| compound | space group | system | theory | calculated energy gap [eV] | observed |
|---|---|---|---|---|---|
| PdCaF6 | Fm-3m | +3% biaxial strain in the (111) plane | LC-ωPBE | 10.1 | - |
| Bi4O7 | P-1 | - | PBEsol | 1.0 | band gap 1.82 eV (powder, UV-vis diffuse reflectance) |
| NiTaSi | F-43m | +1% biaxial strain in the (001) plane | HSE06 | 0.0 | - |
| CdCaSi2N4 | I-4 | - | r2SCAN+D4 | 2.7 | - |
| PdPtTa2 | Cmmm | +0.5% biaxial strain in the (001) plane | HSE06 | 0.0 | - |
| SnZrTiS6 | Cm | +1.6% biaxial strain in the (001) plane | HSE06+D3(BJ) | 1.1 | - |
| CuMgBi | C2/m | - | PBEsol | 0.0 | - |
| B2AsSb | R3m | - | TM | 0.6 | - |
| AlSiTe | R-3m | +1.5% shear strain between [1-100] and [0001] | r2SCANh | 1.6 | - |
| SnCu2Ti | I4/mmm | on the lattice of TiPd2Sn | HSE06 | 0.0 | - |
| MoCr2Nb2Ta | Cmmm | -2.4% biaxial strain in the (010) plane | HSE06 | 0.0 | - |
| SnZrS2Se2 | Cm | - | GAM | 0.0 | - |
| RuCrZrTa | P4mm | on the lattice of TaNbCrRu | r2SCAN+rVV10 | 0.0 | - |
| 2H-silicon carbide | P6_3mc | - | DD-RSH-CAM | 3.4 | band gap 3.3 eV (2H) |
| AgNi5 | Cmmm | on the lattice of Ni5In | PBEsol+DMFT | 0.0 | - |
| Heusler VGaFe2 | - | - | PBEsol | 0.0 | - |
| AlTi2NbB | P4/mmm | - | PBEsol | 0.0 | - |
| SnCaO2S | P4mm | - | DD-PBE0 | 2.0 | - |
| ordered Mg0.5Hg0.5Se | R-3m | - | HSE06 | 1.7 | - |
| MoNbN | P4/nmm | +2% biaxial strain in the (001) plane | HSE06 | 0.0 | - |
| Ir2ZnZr | I4/mmm | - | HISS | 0.0 | - |
| Al2Ga4P3As3 | P-4m2 | +4.5% uniaxial strain along [100], other dimensions held | HSE06 | 1.8 | - |
| Zr3SeS5 | R3 | +0.5% biaxial strain in the (0001) plane | rVV10 | 0.7 | - |
| CuInAu2Sn2 | R3m | on the lattice of AgInAu2Sn2 | PBEsol | 0.0 | - |